Computed values

1T-rhodium ditelluride (#164), +1.2% biaxial strain in the (0001) plane
functional: DFT-PBEsol
remark: without LO-TO splitting
ω_max(Γ): 195 cm^-1

SbAl2PAs2 (Cm)
functional: PET-OMat-S (machine-learned potential)
remark: without LO-TO splitting
ω_max(Γ): 441 cm^-1

As2Na2Sn (#72)
functional: PET-MAD-S 1.6 (machine-learned potential)
remark: without LO-TO splitting
ω_max(Γ): 231 cm^-1

BaSrMg4Sb4 (P-3m1)
functional: PET-MAD-S 1.6 (machine-learned potential)
remark: without LO-TO splitting
ω_max(Γ): 260 cm^-1

AlBNP (#160), +2% biaxial strain in the (0001) plane
functional: DFT-PBEsol
remark: without LO-TO splitting
ω_max(Γ): 846 cm^-1

Ga2Ge2Te5 (#164)
functional: PET-OMat-S (machine-learned potential)
remark: without LO-TO splitting
ω_max(Γ): 173 cm^-1

rock-salt yttrium monoselenide
functional: DFT-PBE
remark: without LO-TO splitting
ω_max(Γ): 200 cm^-1

Ge2SSe (#59)
functional: MACE-MPA-0 (machine-learned potential)
remark: without LO-TO splitting
ω_max(Γ): 227 cm^-1

As4Li7Ta (#15)
functional: PET-OMat-S+D3(BJ) (machine-learned potential)
remark: without LO-TO splitting
ω_max(Γ): 437 cm^-1

Cd2SSe (#156), +0.5% uniaxial strain along [0001]
functional: Stillinger-Weber (force field)
remark: without LO-TO splitting
ω_max(Γ): 362 cm^-1

AsGa6P2Sb3 (#25)
functional: PET-OMAD-S (machine-learned potential)
remark: without LO-TO splitting
ω_max(Γ): 325 cm^-1

CeCuO4Sr (#107)
functional: SevenNet-l3i5 (machine-learned potential)
remark: without LO-TO splitting
ω_max(Γ): 632 cm^-1

wurtzite zinc selenide (#186)
functional: DFT-PBE
remark: without LO-TO splitting
ω_max(Γ): 203 cm^-1
measured: ZnSe (zinc blende, F-43m): highest zone-centre phonon = 205 cm⁻¹ (powder, 300 K, Raman scattering)

La2NiO6Ti (#123)
functional: SevenNet-l3i5 (machine-learned potential)
remark: without LO-TO splitting
ω_max(Γ): 657 cm^-1

strontium magnesium fluoride (SrMgF4) (#123)
functional: DFT-PBEsol
remark: without LO-TO splitting
ω_max(Γ): 420 cm^-1

BePbSSe (#160)
functional: AM05
remark: doubtful: it relaxed to a cell whose proportions differ from the given one's by over 8%; without LO-TO splitting
ω_max(Γ): 545 cm^-1

cubic SZO, at 5 GPa
functional: DFT-PBE
remark: without LO-TO splitting
ω_max(Γ): 578 cm^-1

AlB2C2Mg (#25)
functional: PET-OMat-S (machine-learned potential)
remark: without LO-TO splitting
ω_max(Γ): 1286 cm^-1

rock-salt KCl (Fm-3m)
functional: PBEsol+D3
remark: without LO-TO splitting
ω_max(Γ): 139 cm^-1
measured: highest zone-centre phonon = 145.4 cm⁻¹

SnGeSi2O8 (Immm)
functional: MACE-MPA-0 (machine-learned potential)
remark: without LO-TO splitting
ω_max(Γ): 874 cm^-1

CaLi2Mn3O8 (#166)
functional: SevenNet-l3i5 (machine-learned potential)
remark: without LO-TO splitting
ω_max(Γ): 606 cm^-1

AlCd7 (#123)
functional: PET-OMat-S (machine-learned potential)
remark: without LO-TO splitting
ω_max(Γ): 153 cm^-1

Al6AsSb5 (Cm)
functional: MACE-MPA-0 (machine-learned potential)
remark: without LO-TO splitting
ω_max(Γ): 304 cm^-1

MoS4W (#187), -2.4% biaxial strain in the (0001) plane
functional: PBE+D3(BJ)
remark: without LO-TO splitting
ω_max(Γ): 476 cm^-1

3R-WS2 (R3m), -1% biaxial strain in the (10-10) plane
functional: optB88-vdW
remark: without LO-TO splitting
ω_max(Γ): 427 cm^-1
measured: unstrained WS2 (P63/mmc): highest zone-centre phonon = 438.3 cm⁻¹ (powder, 300 K, infrared reflectance)

cubic BAs (F-43m)
functional: DFT-PBEsol
remark: without LO-TO splitting
ω_max(Γ): 693 cm^-1
measured: highest zone-centre phonon = 697.7 cm⁻¹ (zinc blende, single crystal, Raman spectroscopy)

AlGaP2 (#156), on the lattice of GaAlAs2
functional: DFT-PBE
remark: without LO-TO splitting
ω_max(Γ): 362 cm^-1

Cd2HfO6Pb (#87)
functional: SevenNet-0 (machine-learned potential)
remark: without LO-TO splitting
ω_max(Γ): 783 cm^-1

Ti3Ni3Ge2Si (P-6)
functional: MACE-MPA-0 (machine-learned potential)
remark: without LO-TO splitting
ω_max(Γ): 382 cm^-1

Na2CO3 (C2/m), +0.75% biaxial strain in the (001) plane
functional: DFT-r2SCAN
remark: without LO-TO splitting
ω_max(Γ): 1452 cm^-1
measured: Na2CO3 (C2/m): highest zone-centre phonon = 1425 cm⁻¹ (film, 80 K, infrared absorption)

NbAs (I41md), +1.2% uniaxial strain along [001]
functional: SevenNet-l3i5 (machine-learned potential)
remark: without LO-TO splitting
ω_max(Γ): 243 cm^-1
measured: unstrained NbAs (non-centrosymmetric body-centred tetragonal (NbAs type), I41md): highest zone-centre phonon = 268.2 cm⁻¹ (single crystal, 300 K, polarized micro-Raman)

LaMg2O2P (#139)
functional: SevenNet-l3i5 (machine-learned potential)
remark: without LO-TO splitting
ω_max(Γ): 390 cm^-1